TiCu4GeSe6 [No. 8] | DFT-r2SCAN | formation energy per atom: -0.49 eV per atom
Mg-Mn-Ga compound Mg6MnGa2 [No. 189], (10-10) surface plane, 20.8 Å film | DFT-PBEsol (remark: not the ground state) | N(E) within ~0.2 eV of EF: 0.630 states/eV per atom | spin polarization near EF: -40.41 % | maximum spin magnetic moment on a single atom: 3.403 μ_B
Cs2PaF7 (cesium protactinium fluoride) [No. 15], (0 0 1) surface plane, 7.0 Å film | DFT-r2SCAN | electron affinity χ: 3.26 eV
KSr2RuO5 (potassium strontium ruthenium oxide) [No. 71], (1 0 0) surface plane, 7.7 Å film | DFT-HSE06 (remark: not the ground state) | electron affinity χ: 1.90 eV
Zn3Ta2O8 (zinc tantalum oxide) [No. 15] | DFT-HSE06 | unit-cell parameter a: 8.866 Å | lattice parameter b: 8.433 Å | length of lattice vector c: 9.544 Å | β angle of the conventional unit cell: 115.7 °; vs observed: a = 9.499, b = 8.411, c = 8.881 Å (single crystal, single-crystal X-ray diffraction, on the paper's own axes)
Mg-Ir-Zn compound MgIrZn2 [No. 139] | DFT-HSE06 | N(E) within ~0.4 eV of EF: 0.290 states/eV per atom
Cr8B3C [No. 89] | DFT-PBEsol | formation energy per atom: -0.33 eV per atom
magnesium tetraboride [No. 62], Co_B defect (4-fold site), 1 in 32 | M08-HX | calculated largest gap near EF: 2.482 eV | calculated electronic gap between occupied and empty levels: 2.482 eV
YAgAl [P-62m], (10-10) surface, 18.6 Å film | DFT-PBEsol | workfunction: 3.27 eV
HfZrGe2 (hafnium zirconium germanide) [No. 166], neutral Zr_Hf defect, 28-atom cell, from the pure elements | vdW-DF3-opt1 (remark: doubtful: it includes the strain energy of another functional's geometry) | formation energy: -0.34 eV
La2ScInO6 [P21/c], Zr substituting for In, 1 in 4 | r2SCAN+rVV10 (remark: doubtful: it includes the strain energy of another functional's geometry) | ΔE_sub: -3.09 eV
Ru-Fe-Al compound Ru2FeAl [No. 123], neutral Fe_Al defect, 32-atom cell, from the pure elements | DFT-r2SCAN | formation energy: 1.70 eV
CsYbS2 (cesium ytterbium sulfide) [No. 166], (11-20) surface plane, 4.0 Å film | DFT-HSE06 | γ_surf: 0.33 J/m²
nickel disulphide, 2D sheet | DFT-PBEsol | electron affinity χ: 4.44 eV
W3Si5C8 [No. 8], Ga_Si defect (site 5 of 5), 1 in 10 | HSE12s | N(E) within ~0.4 eV of EF: 0.128 states/eV per atom
Ca-Zn-Al compound CaZn4Al2 [No. 139], neutral N_i defect, 28-atom cell | DFT-r2SCAN | N(E) within ~0.4 eV of EF: 0.312 states/eV per atom